Computed values

Formula	Symmetry	Case	observed	Method	Remark	Result
Sn₂In₃Ca₃	Cmcm	(001) slab, 16.3 Å thick film	-	r²SCAN	-	work function 3.9 eV
Zr₂N₂Se	P6₃/mmc	P incorporated on the N sublattice, substituted fraction x = 1/16	-	MS-PBEl	doubtful: it includes the strain energy of another functional's geometry	ΔE_sub 3.6 eV
Mg3Se2Te	Cc	(010) surface, 13.0 Å film	-	r²SCAN+rVV10	-	conduction band minimum below the vacuum level 3.3 eV
Ni₄TiP₂	P4₂/mnm	(001) slab, 3.5 Å thick film	-	SOGGA	doubtful: it includes the strain energy of another functional's geometry	surface energy γ 2.3 J m-2
MnSr₂O₃F	P4/nmm	(100) slab, 7.6 Å thick film	-	HSE	not the ground state	VBM depth below vacuum 4.8 eV
Al₃NiNb₂	P6₃/mmc	neutral Al antisite on the Ni site, simulation box of 36 atoms	-	r²SCAN+rVV10	doubtful: the average over energy may be far from the value at the Fermi level itself, and can even change the other way	DOS within ~0.4 eV of EF 0.386 states/eV per atom
ordered Hf₀.₇₅Zr₀.₂₅Cl₂	Cm	-	-	r²SCAN+D3(BJ)	-	formation energy per atom -1.9 eV atom⁻¹
W2MoCrN4	P-6m2	(11-20) surface, 5.6 Å film	-	HSEsol	-	calculated electronic band gap 0.0 eV
Fe4SiGe3	Im-3m	-	-	RPA@r²SCAN	-	formation energy per atom 0.0 eV atom⁻¹
ordered In₀.₅Ga₀.₅N	Amm2	Ge incorporated on the In sublattice (site 2 of 3), substituted fraction x = 1/8	-	r²SCAN	-	a-axis lattice constant 3.330 angstrom; unit-cell parameter b 13.41 angstrom; cell length c 9.425 angstrom; mean distance between the dopant and its 4 nearest neighbours 1.897 angstrom; volume change per atom -1.360 %
bismuth oxyselenide	C2/c	(100) slab, 8.3 Å thick film	-	HISS+SOC	-	calculated electronic band gap 2.4 eV
lautite (CuAsS)	Pnma	-	formation enthalpy = -64.3 kJ/mol (at 298 K, by electromotive force measurements)	SevenNet-0 (machine-learned potential)	-	formation energy per atom -0.2 eV atom⁻¹